We ran HSE on PbSnMgTe3 (C2/c) (C2 order with 71% unlike pairs) (remark: doubtful: a label or description may not fit the structure that was computed) and found that its onset of the high-absorption region (α ≥ 10/μm) is 1.492 eV, its R at 589 nm is 54.23 %, its RI at 589 nm is 5.276, its imaginary refractive index (589 nm) is 2.593, its RI at 193 nm is 1.583 and its imaginary refractive index (193 nm) is 1.890.
We ran GGA-PBEsol on silver indium diselenide (AgInSe₂) (P3m1) (remark: without LO-TO splitting) and found that its highest optical phonon frequency at Γ is 212 cm⁻¹. In the lab, AgInSe2 (I-42d) shows a highest zone-centre phonon of 219 cm⁻¹ (single crystal, polarised far-infrared reflectivity at room temperature).
When NaSbV4O12 (P-1) (+3% biaxial strain in the (001) plane, other dimensions held) is calculated with HSE, the computed E_gap is 2.56 eV.
When FeC₄O₄ (Ibam) is calculated with HSEsol, the computed E_gap is 3.14 eV.
When NbRuCu (I4mm) is calculated with GGA-PBEsol, the atomic volume is 14.3 Å3/atom.
When ordered Cd₀.₂₅Hg₀.₇₅S₀.₅Te₀.₂₅Se₀.₂₅ (Imm2) (Imm2 ordering, 50% unlike pairs) is calculated with WC (remark: doubtful: it includes the strain energy of another functional's geometry), the formation energy from the elements is -0.33 eV atom⁻¹.
We ran SevenNet-0 (machine-learned potential) on NbRu₂Ni₃Al₄ (P4mm) and found that its elastic stiffness constant C44 is 63.10 GPa, its polycrystalline Poisson's ratio ν (Hill average) is 0.380, its polycrystalline longitudinal sound velocity is 6.011 km/s, its polycrystalline transverse sound velocity is 2.642 km/s and its θ_D from elastic constants is 375.1 K.
We ran GGA-PBEsol on ordered MnCoPdGa₀.₅Al₀.₅ (P4̄m2) and found that its total magnetic moment per atom is 1.24 μB/atom.
When HfTiIr4Zn2 (I-4m2) is calculated with r²SCAN, the atomic volume is 14.8 Å3/atom.
When HfNi4S4 (I-42m) (+1% biaxial strain in the (110) plane, other dimensions held) is calculated with r²SCAN, the mean nearest-neighbour (NN) spacing is 2.237 Å, the minimum first-shell distance around Hf is 2.398 Å and the maximum distance from Hf to its first-shell neighbors is 2.702 Å.
When In₅SnSb₂AsTe (P1) ((001) in-plane biaxial strain of +3%) is calculated with HSE, the computed E_gap is 0.00 eV.
When AgCuAlInSe₄ (I4̄) is calculated with r²SCAN, the computed lowest direct bandgap is 0.390 eV.
We ran r²SCAN on PuCo2Si2 (Fmmm) (+0.75% uniaxial strain along [100]) and found that its total magnetic moment per atom is 0.02 μB/atom.
We ran GGA-PBEsol on Fe5Co4Pd (P4/mmm) and found that its density of electronic states g(E) within roughly 0.2 eV on either side of the Fermi level is 0.754 states/eV per atom, its spin polarisation of the electronic states near the Fermi level is -61.54 % and its highest spin moment of any atom is 2.818 Bohr magnetons.
When Ga₅AlAs₄Sb₂ (P3m1) ((0001) in-plane biaxial strain of -2.4%) is calculated with PET-OMat-S (machine-learned potential), the atomic volume is 24.9 Å3/atom.
When 8H-ZnS (P63mc) is calculated with r²SCAN, the electron effective mass m* is 0.20 m0. Experimentally, ZnS (F-43m) has an electron mass of 0.2 m_e (infrared cyclotron resonance in pulsed fields).